{"compound": "NaBeSb", "space_group": "P6₃/mmc, no. 194", "system": "Ga on the Be site, (0001)-oriented, in-plane biaxial strain of -1.6%, 1 of 8 sites doped", "method": "PBEsol+D3", "remark": "doubtful", "total magnetic moment per cell [Bohr magnetons]": 0.306, "maximum site-projected spin moment [Bohr magnetons]": 0.030}
{"compound": "TaNbCN", "space_group": "Pmm2, no. 25", "system": "neutral interstitial O, supercell size: 32 atoms, reference: pure elements", "method": "DFT-PBE", "defect formation enthalpy ΔH_f [eV]": -0.05}
{"compound": "chalcopyrite AgGaSe2", "space_group": "I-42d", "method": "DFT-PBEsol", "computed band gap [eV]": 0.20, "experimental value": "band gap 1.76 eV (single crystal, 295 K, optical absorption edge)"}
{"compound": "4H-ZnS", "system": "Bi on the Zn site (site 1 of 2), 1-in-16 replacement", "method": "DFT (LDA)", "remark": "doubtful: the moment doesn't fit the electron count, so bands are partly filled on this k-mesh", "computed largest energy gap near the Fermi level [eV]": 1.576, "computed HOMO-LUMO gap [eV]": 0.000, "experimental value": "undoped ZnS (4H, P63mc): band gap 3.85 eV"}
{"compound": "o-ZrRuP (001)", "system": "14.6 Å thick film", "method": "r2SCAN+rVV10", "computed band gap [eV]": 0.00, "experimental value": "bulk ZrRuP (Pnma): band gap 0 eV (a metal, no gap)"}
{"compound": "Ru₂Br₃I₃", "space_group": "Amm2, no. 38", "method": "PBE+D3(BJ)", "a [Å]": 5.975, "b lattice parameter [Å]": 11.50, "unit-cell parameter c [Å]": 6.684}
{"compound": "Al₇P₄As₃", "space_group": "R3m, no. 160", "system": "neutral missing As atom (site 2 of 3), supercell size: 42 atoms, reference: pure elements", "method": "PBE+D3(BJ)", "remark": "doubtful: it includes the strain energy of another functional's geometry", "defect formation enthalpy ΔH_f [eV]": 4.03}
{"compound": "SrGaAl", "system": "(11-20) film, about 11 Å thick", "method": "DFT-PBEsol", "computed band gap [eV]": 0.00}
{"compound": "AlGaN₂ (10-10)", "space_group": "R-3m, no. 166", "system": "5.1 Å thick film", "method": "revTPSS", "remark": "doubtful: it includes the strain energy of another functional's geometry", "γ_surf [J m-2]": 2.44}
{"compound": "GeSi3", "space_group": "C2", "system": "(100) surface, 13.5 Å film, hydrogen-capped", "method": "DFT-PBEsol", "remark": "doubtful", "DOS near E_F (about ±0.2 eV) [states/eV per atom]": 0.034}
{"compound": "HfPt₃S₃Se₅", "space_group": "Pm, no. 6", "system": "sheet, 1L nanosheet", "method": "DFT (LDA)", "remark": "doubtful", "valence band maximum below the vacuum level [eV]": 5.46}
{"compound": "KCrAs2S7", "space_group": "C2", "method": "DFT-PBEsol", "ΔH_f [eV atom⁻¹]": -0.37}